Formula, Symmetry, Case, Functional, Remark, Result, experiment
K3H2F, "P-3m1, #164", -, HSE, -, theoretical band-gap energy 4.7 eV, -
ScIrCu, "Cmcm, #63", -, PET-OMAD-S (machine-learned potential), without LO-TO splitting, highest optical phonon frequency at Γ 258 1/cm, -
Ti5Ir, "Cmmm, #65", -, GGA-PBEsol, -, ΘD (elastic) 345.4 K, -
orthorhombic tridymite (SiO2), "C222_1, #20", +1.6% [100] uniaxial strain, GGA-PBEsol, -, strain energy 0.631 meV atom⁻¹; uniaxial stress (tension positive) 0.877 GPa, -
YSc2Al3N6, "P3m1, #156", -, r²SCAN, -, me* 0.37 m0, -
YNbN2, P63/mmc, +1.5% biaxial strain in the (0001) plane, HSE, without LO-TO splitting, highest optical phonon frequency at Γ 684 1/cm, -
PdCd3, Fmmm, -, HSE, -, D(E) averaged from about 0.4 eV below to about 0.4 eV above EF 0.246 states/eV per atom; highest Γ-point phonon frequency of the simulation cell 167.3 1/cm, -
CoSi, "Pnma, #62", -, OFR2, -, cell volume per atom 11 Å³/atom, -
Cd3Zn3S2Se4, "P3m1, #156", "under uniaxial strain of +1.6% in the [1-100] direction, other dimensions fixed", r²SCAN, -, lowest ω_opt(Γ) (< 0 if imaginary) 24.93 1/cm, -
Sc3Pd2Zn3, "P-62m, #189", -, PET-OMAD-S (machine-learned potential), -, "second-order elastic constant C44 46.48 GPa; Poisson's ratio νH in the Hill approximation 0.331; speed of sound (longitudinal, polycrystalline) 4.651 km s⁻¹; polycrystalline shear wave velocity 2.338 km s⁻¹; ΘD (elastic) 300.5 K", -
Ca3NbO4, "P2/c, #13", -, HSE, -, E_f -2.5 eV atom⁻¹, -
LaCo2B2, "I4/mmm, #139", at 6 GPa, HSE, -, theoretical band-gap energy 0.0 eV, "LaCo2B2 (I4/mmm) at ambient pressure: band gap 0 eV (metallic, no gap)"
Ga2S2Se, "I4_1md, #109", -, r²SCAN, -, E_f -0.8 eV atom⁻¹, -
Sc2MoC2, C2/c, -, HSE, -, cell volume per atom 14 Å³/atom, -
VMoPd, P4/nmm, -, r²SCAN, -, E_f -0.2 eV atom⁻¹, -
MgAgPdZn, "F-43m, #216", -, GGA-PBEsol, -, theoretical band-gap energy 0.0 eV, -
LiPbSeI, R3m, -, GGA-PBEsol, -, ΘD (elastic) 171.3 K, -
Ga3AlP2Sb2, Cmm2, -, PET-OMAD-S (machine-learned potential), -, B0 62 GPa, -
Hf3STe3Se2, "P1, #1", -, LDA, -, D(E) averaged from about 0.2 eV below to about 0.2 eV above EF 0.166 states/eV per atom, -
ZnCd3SSe2Te, "Cm, #8", -, GGA-PBEsol, -, hole eff. mass (directional harmonic avg.) 0.157 m0; Voigt–Reuss–Hill shear modulus 17.65 GPa; Hill Young's modulus EH 47.67 GPa; highest Γ-point phonon frequency of the simulation cell 266.0 1/cm; enthalpy of mixing ΔH_mix from the Cm end members Zn4SSe2Te and Cd4SSe2Te 13.18 meV atom⁻¹; Poisson's ratio νH in the Hill approximation 0.350, -
BaAgP, "P6_3/mmc, #194", -, optB88-vdW, -, cell volume per atom 27 Å³/atom, volume 25.76 Å³/atom (diffraction)
Sr2Mn2OS2F2, "I4/mmm, #139", -, SevenNet-l3i5 (machine-learned potential), -, B0 54 GPa, -
ZrNbC, "R3m, #160", -, GGA-PBEsol, -, cell volume per atom 15 Å³/atom, -
MoWGe4, Cmmm, -, r²SCAN, without LO-TO splitting, highest optical phonon frequency at Γ 269 1/cm, -